Relaxed structures from a DFT study of InGaZnO4 (R3m) with Zr on 4% of the In sites (4.9×10²⁰ cm⁻³); crystal with Ga and Zn in separate layers, periodic array of neutral dopants, at the undoped r2SCAN lattice

They can include metastable forms, forms that only their symmetry keeps from distorting, and reference structures, such as a clean host or a free molecule. Many lattices were held, and may come from another functional.

A doped cell (25 Ga, 24 In, 100 O, 25 Zn and 1 Zr atoms), relaxed in r2SCAN on the undoped crystal's lattice:
175
Lattice="0 -9.557 -8.5883 8.2766 -4.7785 8.5883 -8.2766 -4.7785 8.5883" pbc="T T T"
Ga -1.639 -10.522 -6.083
Ga 1.658 -10.514 -6.064
O -0.004 -9.559 -6.067
Ga -0.002 -7.647 -6.057
O -1.636 -10.524 -4.1
O 1.659 -10.511 -4.107
O -0.016 -7.655 -4.091
Zr -3.311 -9.557 -3.262
In 4.966 -12.42 -3.063
In -4.981 -12.45 -3.013
In -1.64 -12.45 -3.013
In 1.662 -12.428 -3.042
In 0.03 -9.557 -3.013
In 3.317 -9.556 -3.037
In -1.64 -6.664 -3.013
In 1.663 -6.685 -3.04
In 0.004 -3.818 -3.037
O -0.003 -11.467 -1.979
O 3.316 -11.472 -1.98
O -3.311 -11.354 -2.038
O -1.754 -8.658 -2.038
O 1.658 -8.596 -1.971
O 0.006 -5.735 -1.971
Zn -3.311 -11.451 -0.041
Zn 0.004 -11.471 -0.004
Zn 3.311 -11.473 -0.015
Zn -1.67 -8.61 -0.041
Zn 1.66 -8.601 0
Zn 0.003 -5.73 0
O -4.956 -12.415 0.532
O -1.666 -12.415 0.532
O -3.311 -9.557 0.549
O -0.013 -9.553 0.532
O -1.658 -6.703 0.532
O 1.657 -6.689 0.549
O 4.966 -12.464 0.569
O 1.661 -12.427 0.558
O 3.315 -9.569 0.553
O -0.008 -3.814 0.553
Ga -3.311 -15.291 2.517
Ga -0.003 -15.293 2.525
Ga 3.294 -15.301 2.505
O -4.968 -14.332 2.492
O -1.653 -14.332 2.492
O 1.659 -14.337 2.521
Ga -4.963 -12.422 2.515
Ga -1.659 -12.422 2.515
Ga 1.657 -12.425 2.532
Ga 4.966 -12.405 2.505
O -6.626 -11.471 2.5
O -3.311 -11.468 2.506
O 0.004 -11.471 2.5
O 3.314 -11.471 2.521
O 6.618 -11.471 2.521
Ga -6.618 -9.555 2.515
Ga -3.311 -9.557 2.521
Ga -0.004 -9.555 2.515
Ga 3.31 -9.554 2.525
Ga 6.621 -9.554 2.525
O -4.966 -8.601 2.506
O -1.656 -8.601 2.506
O 1.653 -8.605 2.492
O 4.966 -8.603 2.508
Ga -4.965 -6.694 2.515
Ga -1.656 -6.694 2.515
Ga 1.655 -6.69 2.517
Ga 4.966 -6.69 2.516
O -3.311 -5.729 2.5
O -0.004 -5.734 2.492
O 3.31 -5.734 2.509
Ga -3.311 -3.821 2.532
Ga 0.002 -3.824 2.525
Ga 3.311 -3.823 2.516
O -1.656 -2.863 2.521
O 1.653 -2.866 2.508
O 4.966 -14.336 2.751
O -3.311 -15.285 4.47
O -0.003 -15.29 4.481
O 3.292 -15.302 4.488
O -4.97 -12.427 4.473
O -1.651 -12.427 4.473
O 1.672 -12.433 4.498
O 4.966 -12.402 4.488
O -6.626 -9.559 4.473
O -3.311 -9.557 4.473
O 0.005 -9.559 4.473
O 3.308 -9.555 4.481
O 6.624 -9.555 4.481
O -4.967 -6.685 4.473
O -1.655 -6.685 4.473
O 1.65 -6.693 4.47
O 4.966 -6.694 4.47
O -3.311 -3.804 4.498
O 0 -3.826 4.481
O 3.307 -3.821 4.47
In -0.007 -17.207 5.546
In -3.311 -11.468 5.543
In -0.008 -11.464 5.548
In -4.965 -8.602 5.543
In -1.656 -8.602 5.543
In 4.966 -8.593 5.546
In -3.311 -5.744 5.548
In 3.307 -5.736 5.525
In 6.625 -5.736 5.525
In -1.661 -14.334 5.552
In 1.625 -14.335 5.575
In 3.296 -11.443 5.575
In 1.651 -8.597 5.552
In -6.623 -5.74 5.552
In 0.002 -5.74 5.552
O -1.661 -16.25 6.608
O 1.658 -16.245 6.609
O -3.311 -13.378 6.608
O -0.002 -13.374 6.617
O 3.41 -13.437 6.55
O -4.964 -10.512 6.604
O -1.657 -10.512 6.604
O 1.649 -10.514 6.617
O 4.966 -10.516 6.609
O -6.62 -7.647 6.608
O -3.311 -7.648 6.604
O -0.002 -7.647 6.608
O 3.311 -7.639 6.608
O 6.621 -7.639 6.608
O -4.962 -4.783 6.617
O -1.659 -4.783 6.617
O 1.661 -4.782 6.608
O 4.966 -4.779 6.576
Zn 3.325 -13.388 8.548
Zn 4.966 -4.779 8.509
Zn -1.655 -16.251 8.573
Zn 1.651 -16.249 8.585
Zn -3.311 -13.38 8.577
Zn -0.005 -13.38 8.588
Zn -4.964 -10.512 8.572
Zn -1.657 -10.512 8.572
Zn 1.653 -10.509 8.589
Zn 4.966 -10.508 8.585
Zn -6.622 -7.645 8.577
Zn -3.311 -7.648 8.572
Zn 0 -7.645 8.577
Zn 3.314 -7.644 8.573
Zn 6.618 -7.644 8.573
Zn -4.968 -4.783 8.588
Zn -1.653 -4.783 8.588
Zn 1.659 -4.776 8.573
O -0.006 -17.206 9.147
O -1.659 -14.347 9.141
O 1.668 -14.331 9.121
O -3.311 -11.47 9.137
O -0.002 -11.467 9.137
O 3.313 -11.482 9.121
O -4.968 -8.6 9.137
O -1.654 -8.6 9.137
O 1.663 -8.592 9.141
O 4.966 -8.595 9.147
O -6.633 -5.732 9.141
O -3.311 -5.737 9.137
O 0.012 -5.732 9.141
O 3.345 -5.714 9.157
O 6.587 -5.714 9.157
O 0.002 -13.383 11.08
Ga 0 -11.469 11.106
O -1.655 -10.513 11.097
O 1.659 -10.513 11.08
Ga -1.656 -8.602 11.104
Ga 1.653 -8.603 11.113
O -3.311 -7.645 11.097
O 0.002 -7.645 11.097
O 3.311 -7.641 11.109
O 0.006 -11.472 13.059
O -1.652 -8.599 13.059
O 1.655 -8.605 13.07
O -0.006 -9.56 15.196
Zn -0.004 -9.555 17.161
